DFT results

| Compound | Symmetry | Case | Functional | Theoretical Eg (direct) [eV] | experiment |
|---|---|---|---|---|---|
| HfTiS4 | #10 | - | r2SCAN meta-GGA | 0.523 | - |
| tetragonal HfO2 | - | +2% uniaxial strain along [001], other dimensions held | HSE06@PBE | 6.529 | unstrained HfO2 (monoclinic, P21/c): smallest direct gap = 5.61 eV (powder, 300 K, diffuse reflectance) |
| In5P4As | #82 | at 2 GPa | r2SCAN+rVV10 | 0.864 | - |
| InAl3N4 | P3m1 | - | HSE06 hybrid DFT | 2.467 | - |
| In3AlN4 | #156 | - | GW (G0W0 from PBE) | 0.730 | - |
| HgCl | #139 | - | r2SCAN+D3(BJ) | 3.337 | - |
| Hf3ZrS4Se4 | #156 | +0.8% biaxial strain in the (0001) plane | HSE06@PBE | 1.541 | - |
| GeSi2O6 | C2 | +1% biaxial strain in the (001) plane | GGA-PBE | 4.724 | - |
| Zn4HgS5 | #119 | - | PBE0 | 2.916 | - |
| In4Ga3As7 | #160 | -3% biaxial strain in the (0001) plane | HSE06+D4 | 0.531 | - |
| LaNbO4 | #115 | - | GW (G0W0 from PBE) | 3.061 | LaNbO4 (monoclinic fergusonite, C2/c): band gap = 4.35 eV (powder, UV-vis diffuse reflectance) |
| GaBNP | #25 | - | vdW-DF-C09 | 0.156 | - |
| InAlO3 | #194 | - | PW91 | 2.314 | - |
| CuAu-I ordered InGaAs2 | P-4m2 | +1.5% biaxial strain in the (001) plane | HSE06 hybrid DFT | 0.304 | unstrained Ga0.5In0.5As (alloy, F-43m): band gap = 0.75 eV |
| wurtzite GaN | P63mc | - | HSEsol | 2.922 | band gap = 3.3 eV (298 K) |
| Cs2SnI6 double perovskite | - | - | r2SCAN0 | 1.592 | - |